1. orthorhombic HfTaGa (Ima2, orthorhombic): DFT (r2SCAN) atomic volume 18 Å3/atom
2. monoclinic CaMgScWO$_{6}$ (Cm, monoclinic): r2SCAN+D3(BJ)-ATM atomic volume 11 Å3/atom
3. orthorhombic silver thiophosphate (Pmn2$_{1}$, orthorhombic): r2SCAN+D4 atomic volume 21 Å3/atom; vs experiment: volume 21.32 Å³/atom (diffraction)
4. rhombohedral InAl$_{4}$P$_{3}$As$_{2}$ (R3m, rhombohedral), at 1.5 GPa: DFT-PBEsol atomic volume 22 Å3/atom
5. cubic TiMoNbIr (F$\bar{4}$3m, cubic): SevenNet-0 (machine-learned potential) atomic volume 16 Å3/atom
6. monoclinic arsenic tritelluride: r2SCAN+D3(BJ) atomic volume 29 Å3/atom; vs experiment: volume 28.47 Å³/atom (diffraction)
7. rhombohedral In$_{5}$As$_{4}$Sb (R3m, rhombohedral), at 1 GPa: hybrid DFT (HSE06) atomic volume 29 Å3/atom
8. orthorhombic BaScAgTe$_{3}$ (Cmcm, orthorhombic): DFT-PBEsol atomic volume 29 Å3/atom
9. AgZn2GaSe4 (I-42m): DFT-PBEsol atomic volume 23 Å3/atom
10. monoclinic CoCu$_{2}$Al$_{3}$ (C2/m, monoclinic): HSEsol atomic volume 12 Å3/atom
11. GaSiCN (P3m1): DFT (r2SCAN) atomic volume 11 Å3/atom
12. quicklime, +1.6% biaxial strain in the (111) plane: N12 atomic volume 14 Å3/atom; vs experiment: unstrained CaO (Fm-3m): volume 13.94 Å³/atom (298 K, diffraction)
13. tetragonal Ca$_{2}$Ag$_{2}$SeTeF$_{2}$ (P4mm, tetragonal): PET-MAD-S 1.6 (machine-learned potential) atomic volume 20 Å3/atom
14. Ni3In (P63/mmc): r2SCAN-L atomic volume 13 Å3/atom
15. tetragonal Sc$_{2}$S (P4/nmm, tetragonal), -0.75% biaxial strain in the (100) plane: r2SCAN-L atomic volume 20 Å3/atom
16. tetragonal LaIrSi$_{3}$ (I4mm, tetragonal): OFR2 atomic volume 18 Å3/atom; vs experiment: volume 18.04 Å³/atom (diffraction)
17. orthorhombic MgPbAsP (I2$_{1}$2$_{1}$2$_{1}$, orthorhombic): DFT-PBEsol atomic volume 28 Å3/atom
18. PbNb2O6 (C2/m), +3% biaxial strain in the (001) plane: AM05 atomic volume 15 Å3/atom; vs experiment: unstrained PbNb2O6 (R3m): volume 13.62 Å³/atom (diffraction)
19. Zn2SiGeSe6 (R3): PET-OMat-S+D3(BJ) (machine-learned potential) atomic volume 22 Å3/atom
20. trigonal In$_{3}$Al$_{3}$Sb$_{2}$As$_{4}$ (P3m1, trigonal), at 1 GPa: hybrid DFT (HSE06) atomic volume 27 Å3/atom
21. tetragonal RbAuC$_{2}$ (P4$_{2}$/mmc, tetragonal): hybrid DFT (HSE06) atomic volume 28 Å3/atom
22. rhombohedral Sc$_{4}$Cu$_{3}$ (R$\bar{3}$m, rhombohedral): r2SCAN+SOC atomic volume 19 Å3/atom
23. orthorhombic MoWGe$_{4}$ (Cmmm, orthorhombic), at 6 GPa: DFT (r2SCAN) atomic volume 15 Å3/atom
24. orthorhombic Ga$_{2}$InNSb$_{2}$ (Imm2, orthorhombic): hybrid DFT (HSE06) atomic volume 23 Å3/atom